Crystal	Symmetry	System	measured	Method	Remark	Result
Mn3 S2 Te2 Zn1	R3m, No. 160	-	-	PET-OMat-S (machine-learned potential)	not the ground state	elastic constant C44 1.25 GPa; Poisson's ratio (Hill average) 0.422
C1 Si1	Imm2, No. 44	biaxially strained by -1.6% in the (100) plane	-	PET-OMat-S (machine-learned potential)	-	energy relative to the unstrained cell 9.258 meV/atom; mean in-plane stress, positive in tension -8.528 GPa
ordered Mg0.2Cd0.8O	I-4, No. 82	uniaxial [001] strain of -0.75%	-	MACE-MPA-0 (machine-learned potential)	-	volume 15.9 Å³ per atom
tetragonal YNbO4	-	biaxially strained by +0.8% in the (001) plane	unstrained YNbO4 (C2/c): optical gap 4.4 eV (luminescence excitation spectrum)	GLLB-SC	-	calculated smallest direct gap 6.683 eV
B2 Ba2 Cd1 O6	C2/m, No. 12	-	-	GW (G₀W₀@HSE06)	-	calculated band gap 5.87 eV
RuGa3	P42/mnm	-	-	PBEsol+DMFT	-	calculated band gap 0.46 eV
Au4 Ti1	I4/m, No. 87	-	-	EAM (force field)	-	volume 17.4 Å³ per atom
CuAu-ordered CuAlSe2	-	uniaxial [110] strain of -1.6%	unstrained CuAlSe2 (I-42d): band gap 2.6 eV	rVV10	-	calculated smallest direct gap 0.759 eV
Cd2 La1	Fd-3m, No. 227	-	-	AM05	-	energy of formation -0.35 eV per atom
Ag3 Sn1	P63/mmc, No. 194	-	Ag3 Sn1 (Pmmn): formation enthalpy -18.76 kJ/mol (298.15 K, solid-state EMF at 327-427 K)	r2SCAN meta-GGA	-	energy of formation 0.02 eV per atom
Cd1 F6 Si1	R-3, No. 148	-	-	HSE06 hybrid DFT	-	calculated smallest direct gap 7.587 eV; hole mass (harmonic mean over directions) 3.102 m_e
Al1 O3 Ti1	R-3, No. 148	in the TiRuO3 lattice	-	DFT (PBEsol)	-	net moment 0.20 μB per atom
C3 S1 Se2 Y6	C2/m, No. 12	biaxially strained by +1% in the (001) plane	-	PET-MAD-S 1.6 (machine-learned potential)	-	energy relative to the unstrained cell 2.392 meV/atom; mean in-plane stress, positive in tension 1.934 GPa
Ag1 Al1 Te2	P3m1, No. 156	-	-	MACE-MPA-0+D3(BJ) (machine-learned potential)	without LO-TO splitting	top optical phonon 249 cm⁻¹
Cr1 Ir1 Ta2	P4/mmm, No. 123	-	-	HSE06 hybrid DFT	-	calculated band gap 0.00 eV
W2CSi	Pmn21	-	-	MACE-MPA-0 (machine-learned potential)	-	shear modulus (Hill average) 75.92 GPa; Young's modulus (Hill average) 205.7 GPa; Poisson's ratio (Hill average) 0.354; longitudinal speed of sound in a polycrystal 5.046 km/s; transverse speed of sound in a polycrystal 2.396 km/s; elastic Debye temperature 343.1 K
NbRu2	I4/mmm	-	-	DFT (PBEsol)	-	bulk modulus 266 GPa
LuScSe2	R-3m	-	-	DFT (PBEsol)	-	calculated band gap 0.00 eV
C1 Ca2 Ge2 Os2	C2/m, No. 12	-	-	r2SCAN+SOC	-	volume 18.1 Å³ per atom
La1 Ru1 Si1	P4/nmm, No. 129	-	-	r2SCAN meta-GGA	-	energy of formation -0.86 eV per atom
enargite Cu3AsS4	-	biaxially strained by +1% in the (100) plane	-	MACE-MPA-0 (machine-learned potential)	-	lowest optical phonon at the zone centre (negative if imaginary) 59.12 cm⁻¹
Ag1 F5 Fr1	C2/m, No. 12	-	-	HSE06 hybrid DFT	-	volume 19.6 Å³ per atom
RuAl2	Fddd	-1.5% uniaxial strain along [010]	-	r2SCAN meta-GGA	-	volume 13.6 Å³ per atom
ordered Sc0.5Al0.5N	Cmmm, No. 65	-	-	PET-OMat-S+D3(BJ) (machine-learned potential)	-	highest zone-centre vibration of the computed cell 772.7 cm⁻¹